Computed values

| Crystal | Symmetry | Case | Method | Remark | Result | experiment |
|---|---|---|---|---|---|---|
| tetragonal PtRu2Ti3 | P4/mmm, no. 123 | (110) facet, 4.4 Å thin film | r2SCAN+SOC | doubtful: it includes the strain energy of another functional's geometry | surface energy σ 2.02 J/m² | - |
| hexagonal TaTi6SiC4 | P-6m2, no. 187 | neutral C vacancy (V_C) (site 1 of 2), supercell size: 48 atoms | MS-PBEl | - | electronic DOS in a window of about ±0.4 eV centered on the Fermi energy 0.487 states/eV per atom | - |
| tetragonal InLaO | P4/nmm, no. 129 | (100) facet, 6.1 Å thin film | GAM | doubtful | electronic DOS in a window of about ±0.2 eV centered on the Fermi energy 0.640 states/eV per atom | - |
| rhombohedral InKSbH | R3m, no. 160 | (11-20) facet, 6.8 Å thin film | r2SCAN | - | CBM depth below vacuum 3.24 eV | - |
| orthorhombic Pd5Si | Cmcm, no. 63 | substitutional Pb on the Si site (Pb_Si), 1 of 6 replaced | HSE06 | - | substitution energy 2.17 eV | - |
| orthorhombic Rh5Nb | Cmmm, no. 65 | (100) facet, 5.7 Å thin film | r2SCAN | - | average nearest-neighbour interatomic distance 2.639 Å; extent of the slab's atomic coordinates along the surface normal 3.754 Å; shortest interatomic contact 2.608 Å | - |
| tetragonal NiPtCo4Fe6 | P4mm, no. 99 | - | r2SCAN-L | - | electronic DOS in a window of about ±0.4 eV centered on the Fermi energy 0.794 states/eV per atom; spin polarization near the Fermi level -65.54 %; maximum atom-resolved spin moment 3.040 μB | - |
| tetragonal Ir5MnMg2B2 | P4/mbm, no. 127 | substitutional Pd on the Ir site (Pd_Ir) (4-fold site), 1 of 20 replaced | r2SCAN+rVV10 | not the ground state; doubtful: it includes the strain energy of another functional's geometry | substitution energy 0.35 eV | - |
| monoclinic Nb2Zr3Hf3N8 | C2/m, no. 12 | neutral N vacancy (V_N) (site 3 of 4), supercell size: 48 atoms | r2SCAN | - | electronic DOS in a window of about ±0.4 eV centered on the Fermi energy 0.329 states/eV per atom | - |
| tetragonal ZnCd4Te5 | I-4, no. 82 | - | r2SCAN+D4 | - | calculated direct band gap 1.239 eV | ZnCd4Te5 (alloy, F-43m): band gap 1.57 eV (300 K, optical transmission cut-on) |
| tetragonal WAl2O6 | P4_2/mnm, no. 136 | substitutional Mo on the W site (Mo_W), 1 of 4 replaced | PBEsol | - | substitution energy 1.12 eV | - |
| monoclinic NbTa2Te4 | Pm, no. 6 | - | r2SCAN | - | density 8.713 g/cm3; average nearest-neighbour interatomic distance 2.806 Å; lattice parameter along the a axis 10.79 Å; cell parameter along the b axis 3.645 Å; c-axis lattice parameter 10.80 Å; ∠(a, c) of the conventional cell 120.0 ° | - |